tetragonal AgInS2; LDA; atomic volume 23.0 Å³ per atom; vs experiment: volume = 24.16 Å³/atom (diffraction)
ScHf4N4 (space group I4/m), neutral Sc vacancy (VSc), supercell of 36 atoms; optPBE-vdW; mean density of states in a window of roughly ±0.4 eV centred on E_F 0.321 states/eV per atom
Cu2ZrF8 (space group I422), (101) surface, 14.1 Å film; PBEsol; highest spin moment of any atom 0.722 μB
La3RhSe2, (001)-cut slab, ~9 Å thick, indexed on the ordered crystal's axes, outermost Se replaced by S; BLYP; mean density of states in a window of roughly ±0.2 eV centred on E_F 1.182 states/eV per atom
Ca2Au2Al, (100)-cut slab, ~15 Å thick, indexed on the ordered crystal's axes, outermost Au replaced by Ag; PBEsol; mean density of states in a window of roughly ±0.2 eV centred on E_F 0.533 states/eV per atom
Zr2TiRh3(001) surface (space group Immm), thickness t = 21.9 Å; r2SCAN+SOC; mean density of states in a window of roughly ±0.2 eV centred on E_F 0.477 states/eV per atom
Na2CaSnBr6 (space group R3), neutral Na vacancy (VNa) (site 1 of 2), 30 atoms per supercell, pure elements as reference; LDA (remark: doubtful: it includes the strain energy of another functional's geometry); formation energy 3.85 eV
K2NiTe2 (space group C2/m); PBEsol; modulus of rigidity (Hill average) 9.16 GPa; E_VRH 24.56 GPa; isotropic Poisson ratio (VRH) 0.340; speed of sound (longitudinal, polycrystalline) 2.970 km/s; transverse elastic wave velocity in the polycrystal 1.461 km/s; Debye temperature from elastic constants 156.6 K
Mn4CoAl5(110) surface (space group P4/mmm), thickness t = 3.9 Å; PBEsol; mean density of states in a window of roughly ±0.2 eV centred on E_F 0.788 states/eV per atom; spin polarization near the Fermi level -12.53 %; highest spin moment of any atom 2.750 μB
YbAu2Si2 (space group I4/mmm), (100) surface, 10.6 Å film; r2SCAN (remark: doubtful); mean density of states in a window of roughly ±0.2 eV centred on E_F 1.382 states/eV per atom
Ag2AlGaSSe3 (space group P1); HSEsol; threshold energy for strong absorption (10 per micrometer) 3.191 eV; reflectivity at 589 nm 21.90 %; refractive index n (λ = 589 nm) 2.757; extinction coefficient κ (λ = 589 nm) 0.075; refractive index n (λ = 193 nm) 2.455; extinction coefficient κ (λ = 193 nm) 1.541
Ti2FeAl3(10-10) surface (space group P63/mmc), thickness t = 8.7 Å; HSE06; theoretical bandgap energy 0.00 eV
MoInO4(010) surface (space group Cmmm), thickness t = 6.8 Å; r2SCAN+rVV10; γ_surf 0.93 J/m^2
ordered In0.5Ga0.5Te0.5S2.5 (space group P1); TPSSh; theoretical bandgap energy 2.70 eV
A15 Nb3Sn, Si replacing Sn (SiSn), 1 in every 8 substituted; r2SCAN; mean density of states in a window of roughly ±0.4 eV centred on E_F 1.046 states/eV per atom
TlPS3(110) surface (space group Immm), thickness t = 5.1 Å; HISS; theoretical direct band gap 3.524 eV
AuSn2 (space group C2/c), (001) surface, 4.3 Å film; r2SCAN; work function Φ 4.21 eV
ordered Mg0.25Zn0.75S0.875Se0.125 (space group Pm), As replacing S (AsS) (site 1 of 7), 1 in every 14 substituted; DSH; theoretical electronic gap between occupied and empty levels 0.000 eV
HfSeH2 (space group R-3m), neutral Hf vacancy (VHf), 32 atoms per supercell, pure elements as reference; r2SCAN+D3(BJ); formation energy 6.48 eV
AlB2-type CrB2, Ti replacing Cr (TiCr), 1 in every 8 substituted; PBEsol (remark: doubtful); mean density of states in a window of roughly ±0.4 eV centred on E_F 0.623 states/eV per atom; spin polarization near the Fermi level 33.85 %; total spin moment m_s of the cell 5.016 μB; highest spin moment of any atom 1.020 μB
Hf6VAs2 (space group P-62m); PET-MAD-S 1.6 (machine-learned potential); atomic volume 19.1 Å³ per atom
Ag2CuVTe4 (space group P-42m); PBEsol+DMFT; maximum PM-phase persistent d-shell moment 0.124 μB; maximum equal-time d-shell moment 1.871 μB
Ti6Ta2Mo(0001) surface (space group P-3), thickness t = 8.4 Å; PBEsol; work function Φ 3.39 eV
Ru4Pt (space group P63/mmc), (10-10) surface, 4.7 Å film; HSE06; mean density of states in a window of roughly ±0.2 eV centred on E_F 0.765 states/eV per atom
Co3CuS8 (space group R-3), Te replacing S (TeS) (next to 3 Co and 1 S), 1 in every 16 substituted; PBEsol; mean density of states in a window of roughly ±0.4 eV centred on E_F 0.543 states/eV per atom
BaFeTeO6 (space group P312), neutral interstitial Te (Te_i), supercell of 27 atoms; HSE06 (remark: doubtful); theoretical maximum gap around the Fermi energy 1.132 eV
CrFeCoGa (space group F-43m); vdW-DF; mean density of states in a window of roughly ±0.2 eV centred on E_F 0.835 states/eV per atom; mean magnitude of the group velocity on the Fermi surface 0.900 10⁵ m/s; spin polarization near the Fermi level 93.02 %; highest spin moment of any atom 1.613 μB
TaPd2Cu(110) surface (space group P4/mmm), thickness t = 8.0 Å; HSE06; theoretical bandgap energy 0.00 eV
CsRbHgSn (space group Amm2), neutral Sn vacancy (6-fold site), 32-atom cell, from the pure elements; MACE-MPA-0 (machine-learned potential); formation energy 0.88 eV
CaO3, (010) film, about 9 Å thick; HSE12s; electron affinity χ 1.28 eV
LiCu2Si(110) surface (space group Fm-3m), thickness t = 4.0 Å; PBEsol (remark: doubtful); mean density of states in a window of roughly ±0.2 eV centred on E_F 0.277 states/eV per atom
Ca2MgPt7P3 (space group I-4m2), neutral Pt vacancy (site 4 of 4), 26-atom cell; PBEsol; mean density of states in a window of roughly ±0.4 eV centred on E_F 0.387 states/eV per atom